Simulation summary

Within r2SCAN+D3(BJ), C3H5N3O4 (Cc) (at 1.5 GPa) is found to have a b-axis length of 17.03 Å, a c-axis length of 8.909 Å, a mass density of 1.912 g cm⁻³, an avg. NN distance r_NN of 1.124 Å, a shortest center-to-vertex distance in the H coordination polyhedron of 1.021 Å and a maximum first-shell H–neighbour separation r_max of 1.074 Å. Experimentally, C3H5N3O4 (Cc) has a = 3.622, b = 17.385, c = 9.026 Å (single crystal, 173 K, single-crystal X-ray diffraction, on the paper's own axes).